DFT results

[r2SCAN] tetragonal Ge1 Si6 Sn1 in P-42m, tetragonal, at 2 GPa (remark: without LO-TO splitting): highest-frequency Γ mode without LO–TO splitting = 488 1/cm
[HSE06] Tl3VSe4 in I-43m: theoretical VBM–CBM gap = 2.37 eV
[PBEsol] ZrHf3O8 in C222, -1% biaxial strain in the (010) plane (remark: doubtful): harmonic average of the effective mass of holes over crystal directions = 1.171 m_0
[LDA] monoclinic hafnium vanadium sulfide Hf3VS8 in P2/m, monoclinic: net magnetization = 0.08 μB/atom
[r2SCAN] orthorhombic intermetallic NbAl in Cmmm, orthorhombic (remark: doubtful: the result may have an error that comes from the set-up or the analysis): d_avg (Nb site to first-shell neighbours) = 2.920 Å
[LDA] tetragonal C1 N2 Zr4 in I4/mmm, tetragonal: average volume per atom = 13.6 Å^3/atom
[PBEsol] trigonal C1 Pb1 Si1 Sn1 in P3m1, trigonal (remark: doubtful: it includes the strain energy of another functional's geometry): ΔE_f = 0.64 eV per atom
[PBE] rhombohedral intermetallic Fe2Co3Ni3 in R-3m, rhombohedral: ΔE_f = 0.06 eV per atom
[HSE06@PBE] SrCd3F8 in Pm-3m, at 6 GPa: theoretical smallest valence-to-conduction band gap at the same k-point = 5.837 eV
[PBE] tetragonal tungsten ruthenium oxide WRuO4 in P-421m, tetragonal: average volume per atom = 11.1 Å^3/atom
[PBE] tetragonal lanthanum scandium aluminum oxide La2ScAlO6 in P4/mmm, tetragonal, at 4.5 GPa: harmonic average of the effective mass of holes over crystal directions = 0.765 m_0
[SevenNet-0 (machine-learned potential)] orthorhombic magnesium scandium yttrium oxide MgScYO4 in Aem2, orthorhombic: average volume per atom = 12.4 Å^3/atom
[PBEsol] alpha-quartz SiO2 in P3221, +1% uniaxial strain along [0001]: average volume per atom = 13.0 Å^3/atom [measured: unstrained SiO2 (P3221): volume = 12.54 Å³/atom (diffraction)]
[PBE] rhombohedral lutetium gallium oxide LuGa3O6 in R3, rhombohedral: m_e* = 0.26 m_0
[SevenNet-l3i5 (machine-learned potential)] ScNi5 in P6/mmm: average volume per atom = 12.8 Å^3/atom [measured: volume = 12.34 Å³/atom (diffraction)]
[LDA] Sb2SeTe2, sheet, +2.25% biaxial strain in its plane: min. optical phonon freq. at Γ (imag. as negative) = 50.30 1/cm